Computed values

arsenopyrite-type FeAsSe, (0 1 0) surface, 8.7 Å thin film | HISS | EA 4.53 eV
Cs2MgBr4 (I4/mmm, #139), (1 0 0) surface, 5.4 Å thin film | r²SCAN+SOC | EA 1.36 eV
Mg2CdZn2S5 (I-4m2, #119), (1 0 0) surface, 3.9 Å thin film | N12 | EA 3.07 eV
MgZnS2 (I-42d, #122), (1 1 0) surface, 3.9 Å thin film | HISS | EA 2.76 eV
Tl4ZrTe4 (C2/m, #12), (1 1 0) surface, 12.1 Å thin film | DFT-HSE06 | EA 3.48 eV
SrMg2O3 (Immm, #71), (0 1 0) surface, 4.1 Å thin film | MVS | EA 1.08 eV
ε-InSe, free-standing 2D crystal, 1 monolayer | SCAN | EA 4.28 eV [measured: InSe (layered, R3m): electron affinity = 4.45 eV (few layers)]
InGa2As3 (C2221), (110) surface, 16.5 Å film | DFT-HSE06 | EA 3.45 eV
PtSnSe (Pca21, #29), (1 0 0) surface, 6.3 Å thin film | DFT-PBEsol | EA 4.36 eV
CsSnF3 (Pnma, #62), (0 1 0) surface, 6.8 Å thin film | DFT-HSE06 | EA 1.46 eV
K2NaNbSe4 (I-42m, #121), (1 0 0) surface, 12.0 Å thin film | DFT-HSE06 | EA 3.68 eV
Tl4InI5, thin film exposing the (010) face, thickness ≈ 10 Å, Na substituted for the outermost In | DFT-r2SCAN | EA 2.75 eV
KNaZnO2 (C2/c, #15), (0 1 0) surface, 9.6 Å thin film | DFT-HSE06 | EA 0.90 eV
WMoVSe6, neutral Se vacancy defect (next to 1 V and 2 W) in a sheet, cell size N_atoms = 27 | DFT-PBEsol (remark: doubtful) | EA 5.13 eV
HfO2 (Pbcn), (001) surface, 10.4 Å film | r²SCAN+D3(BJ) | EA 2.71 eV [measured: HfO2 (phase not stated): electron affinity = 2.7 eV]
CsRbCd2P2 (P-3m1, #164), (11-20) surface, 6.6 Å thin film | DFT-HSE06 | EA 2.66 eV